How well do first-principles methods describe CdCrO4 (C2/m)?

Volume. Calculations give 14.59 Å³/atom with r2SCAN. Measurements give 14.51 Å³/atom (diffraction).